TaVSe5 (space group Pm), at 1 GPa | PET-OMat-S (machine-learned potential) | mean atomic volume 24.7 Å³/atom
monoclinic SnGeSiS₆ (space group No. 9) | PBE | mean atomic volume 25.7 Å³/atom
NiSi2 (space group Fm-3m), at 8 GPa | GFN1-xTB (tight binding) | mean atomic volume 14.0 Å³/atom; vs measured: NiSi2 (Fm-3m) at ambient pressure: volume = 13.17 Å³/atom (diffraction)
TaNbP2 (space group Pmm2), -1% uniaxial strain along [100] | PBEsol | mean atomic volume 15.4 Å³/atom
MnNi2Si (space group Fm-3m) | MACE-MPA-0 (machine-learned potential) | mean atomic volume 11.6 Å³/atom
orthorhombic W₃MoO₁₂ (space group No. 38), +2.4% uniaxial strain parallel to [010] | PBE | mean atomic volume 14.4 Å³/atom
Bi2Ru2O7 (space group Fd-3m), -1.5% biaxial strain in the (110) plane | r2SCAN | mean atomic volume 12.2 Å³/atom
W2Mo (space group Cmme), +1.2% biaxial strain in the (001) plane | EAM (force field) | mean atomic volume 16.0 Å³/atom
orthorhombic NbW₃Se₈ (space group No. 44), pressurized to 6 GPa | PBE+D3(BJ) | mean atomic volume 18.5 Å³/atom
Hf2TiN3 (space group P2/m) | PBE | mean atomic volume 11.1 Å³/atom
trigonal Co₂N₃ (space group No. 164) | PBEsol | mean atomic volume 8.1 Å³/atom
orthorhombic K₂BiSbF₁₂ (space group No. 65) | PBE+D3(BJ) | mean atomic volume 17.9 Å³/atom
rhombohedral Mo₂NbW₂C₅ (space group No. 166), pressurized to 10 GPa | PET-OMAD-S (machine-learned potential) | mean atomic volume 10.1 Å³/atom
monoclinic SnWO₅ (space group No. 6), +1.6% (001) biaxial strain | r2SCAN | mean atomic volume 13.9 Å³/atom
orthorhombic CaMgAsBr (space group No. 25) | MS2 | mean atomic volume 32.7 Å³/atom
zinc-blende ZnS (space group F-43m) | PBEsol | mean atomic volume 19.2 Å³/atom; vs measured: volume = 19.84 Å³/atom (diffraction)